According to r2SCAN meta-GGA, CsTlIn2Cl4 (space group P2/m) has a G<sub>VRH</sub> of 5.60 GPa, an E<sub>VRH</sub> of 15.35 GPa, a VRH Poisson's ratio of 0.371, a longitudinal sound speed in the polycrystalline material of 2.556 km/s and a transverse acoustic velocity v<sub>T</sub> in polycrystalline form of 1.157 km/s. According to DFT (PBEsol), V<sub>2</sub>Ni<sub>12</sub>Si<sub>7</sub> (space group P-3) (lattice parameters set to Hf<sub>2</sub>Ni<sub>12</sub>Si<sub>7</sub> values) has a DOS within ~0.4 eV of E<sub>F</sub> of 0.647 states/eV per atom, an electron spin polarization in an energy window around E<sub>F</sub> of 7.47 % and a highest spin magnetic moment among all atomic sites of 1.729 μB. At the r2SCAN meta-GGA level, Mg2La2Sb2N (space group I4/mmm) shows a DOS within ~0.2 eV of E<sub>F</sub> of 0.323 states/eV per atom, a G<sub>VRH</sub> of 40.92 GPa, an E<sub>VRH</sub> of 101.1 GPa, an elastic stiffness coefficient c<sub>11</sub> of 111.6 GPa, an elastic stiffness coefficient c<sub>12</sub> of 58.94 GPa and an elastic stiffness coefficient c<sub>13</sub> of 24.56 GPa. At the HSE06@PBE level, SnZnO<sub>2</sub> (space group P2<sub>1</sub>/m) (at 10 GPa) (remark: doubtful) shows a calculated direct gap E<sub>g</sub>,dir of 1.576 eV. At the DFT (PBEsol) level, post-perovskite magnesium metagermanate (space group Cmcm) ((001) in-plane biaxial strain of +0.5%) shows a cell volume per atom of 9.3 Å³ per atom. Experiment gives unstrained MgGeO3 (C2/c) a volume of 10.88 Å³/atom (293 K, diffraction). At the r2SCAN meta-GGA level, SnAlF<sub>5</sub> (space group Immm) shows a median of the optical transition energies of 8.505 eV. According to DFT (PBEsol), cubic Laves phase NpOs<sub>2</sub> has a K<sub>0</sub> of 250 GPa. At the rev-vdW-DF2 level, AlB2N3 (space group Cm) (at 1.5 GPa) shows a cell volume per atom of 9.0 Å³ per atom. According to HSE06 hybrid DFT, Au<sub>5</sub>Zn<sub>4</sub>Si (space group P4/mmm) (remark: doubtful: it includes the strain energy of another functional's geometry) has an E<sub>f</sub> of -0.12 eV per atom. According to SevenNet-l3i5 (machine-learned potential), LiMgLa<sub>2</sub>Ru<sub>2</sub>Si<sub>4</sub> (space group C222) ((001) in-plane biaxial strain of -1.5%) has a cell volume per atom of 18.0 Å³ per atom. According to r2SCAN meta-GGA, CoTi<sub>2</sub>S<sub>4</sub> (space group C2/m) (at 2 GPa) has a lattice constant a of 12.40 Å, a unit cell dimension b of 3.347 Å, a cell parameter along the c axis of 5.794 Å, a mass density of 4.396 g/cm³, an average nearest-neighbor distance of 2.325 Å and a minimum first-shell coordination distance d<sub>min</sub> of Ti of 2.392 Å. Experiment gives CoTi2S4 (C2/m) b = 3.404 Å (neutron powder diffraction, on the paper's own axes). According to DFT (PBEsol), MgHg<sub>2</sub>WN<sub>4</sub> (space group I-42m) has a cell volume per atom of 14.8 Å³ per atom. According to v2-sregTM, TiZrO<sub>4</sub> (space group C2/m) has a hole effective mass m<sub>h</sub>* harmonically averaged over directions of 2.583 m0. According to LDA+SOC, Hf<sub>3</sub>RhMn<sub>2</sub>Al<sub>3</sub> (space group P-62m) has a magnetization M of 0.26 μ_B/atom. At the rev-vdW-DF2 level, Sn2PSe2 (space group R-3m) (+1.6% uniaxial strain along [11-20]) shows a DOS within ~0.2 eV of E<sub>F</sub> of 0.268 states/eV per atom, an energy relative to the unstrained structure of 1.705 meV/atom and a uniaxial stress (+ tensile, − compressive) of 1.319 GPa. According to DFT-LDA, Sc4Co2NiZn (space group R-3m) (+4.5% uniaxial strain along [1-100]) has a DOS within ~0.2 eV of E<sub>F</sub> of 0.736 states/eV per atom. At the HSE06@PBE level, B<sub>6</sub>Sb (space group R-3m) shows a calculated direct gap E<sub>g</sub>,dir of 3.165 eV. According to DFT (PBEsol), Pd<sub>5</sub>AuCd<sub>2</sub> (space group I4/mmm) has a cell volume per atom of 15.8 Å³ per atom. At the DFT (PBEsol) level, Sn4NO (space group I41md) shows an E<sub>f</sub> of 0.03 eV per atom. At the MACE-MPA-0 (machine-learned potential) level, Hf<sub>5</sub>Bi<sub>4</sub> (space group I4/m) shows a K<sub>0</sub> of 51 GPa. At the HSE06 hybrid DFT level, Cs<sub>2</sub>NaNF<sub>6</sub> (space group Fm-3m) (remark: doubtful) shows a hole effective mass m<sub>h</sub>* harmonically averaged over directions of 6.697 m0. At the PET-MAD-S 1.6 (machine-learned potential) level, InGaAlP3 (space group P3m1) shows a cell volume per atom of 22.1 Å³ per atom. At the DFT (PBEsol) level, Mo<sub>3</sub>Si<sub>5</sub>Ge (space group C2) shows a cell volume per atom of 13.5 Å³ per atom. According to r2SCAN meta-GGA, RbReF<sub>6</sub> (space group Fm-3m) has an electron spin polarization in an energy window around E<sub>F</sub> of 100 % and a highest spin magnetic moment among all atomic sites of 1.686 μB.